DFT results

We ran HSE06 on PbTiO4 [No. 13] and found that its volume is 12 Å³ per atom.
We ran r2SCAN+rVV10 on Li2HgSiO4 [I-42m] and found that its volume is 11 Å³ per atom.
We ran r2SCAN+rVV10 on CsCl2F [No. 123] and found that its volume is 30 Å³ per atom.
When CaMgTi2O6 [No. 26] is calculated with r2SCAN, the volume is 11 Å³ per atom.
We ran r2SCAN on Zr18Se35 [P3m1] (no spin) and found that its volume is 27 Å³ per atom.
When Cd7Zn8GeSe8S8 [No. 1] is calculated with r2SCAN, the volume is 24 Å³ per atom.
We ran r2SCAN on GdNiBi [F-43m] and found that its volume is 23 Å³ per atom.
We ran r2SCAN on Nb14Al28C35O [R3] (no spin) and found that its volume is 11 Å³ per atom.
We ran r2SCAN on Cu2HgSiS4 [Pmn21] and found that its volume is 19 Å³ per atom.
When InGa31O48 [P1] is calculated with r2SCANh, the volume is 9 Å³ per atom.
When Heusler Mn2VGe is calculated with PBEsol, the volume is 12 Å³ per atom.
We ran revTPSS on Pt2Au [No. 164] and found that its volume is 16 Å³ per atom.
When CaLaGaTiO6 [No. 7] is calculated with r2SCAN+U, the volume is 12 Å³ per atom.
When In15Ge16TcTe48 [No. 5] is calculated with r2SCAN+rVV10, the volume is 32 Å³ per atom.
We ran r2SCAN+U on K2NiF4-type Rb2MnF4 and found that its volume is 18 Å³ per atom.
We ran r2SCAN+rVV10 on Pb2Tb2O7 [Fd-3m] and found that its volume is 14 Å³ per atom.
We ran vdW-DF-cx on Sb4SiO4(PO4)2(SO4) [No. 8] (no spin) and found that its volume is 14 Å³ per atom.
We ran PBEsol on CuAl35As36 [No. 164] and found that its volume is 18 Å³ per atom.
We ran r2SCAN on RuGe53 [F-43m] and found that its volume is 23 Å³ per atom.
When Mn3Fe2Si3 [P63/mcm] is calculated with r2SCAN, the volume is 12 Å³ per atom.
When YbAu2In4 [No. 11] is calculated with r2SCAN+rVV10, the volume is 22 Å³ per atom. In the lab, it shows a volume of 22.67 Å³/atom (293 K, diffraction).
We ran r2SCANh on LaTi7O16 [No. 71] and found that its volume is 11 Å³ per atom.
We ran r2SCAN on NaCaAlF6 [No. 163] and found that its volume is 13 Å³ per atom. When NaCaAlF6 (P321) is measured, the volume is 12.95 Å³/atom (diffraction).
We ran r2SCAN on SrPtIn [No. 62] and found that its volume is 24 Å³ per atom.
When TiNb3N6 [P21/m] is calculated with r2SCAN, the volume is 11 Å³ per atom.
When Nb36CrSi23 [No. 25] is calculated with r2SCAN, the volume is 16 Å³ per atom.
When CaV2O4 [No. 14] is calculated with r2SCAN+U, the volume is 11 Å³ per atom. As measured, CaV2O4 (Pnma) has a volume of 10.54 Å³/atom (diffraction).
When Cu2Ga2Se3S [No. 5] is calculated with HSEsol, the volume is 21 Å³ per atom.
We ran r2SCAN+rVV10 on K2CuCl5 [Pnma] and found that its volume is 24 Å³ per atom.
When Sc3Bi2Te [No. 194] is calculated with r2SCAN, the volume is 27 Å³ per atom.
When Lu2RuIr3 [No. 194] is calculated with r2SCAN, the volume is 17 Å³ per atom.
We ran r2SCAN+rVV10 on TlSe-type InGaSe2 [I4/mcm] and found that its volume is 25 Å³ per atom.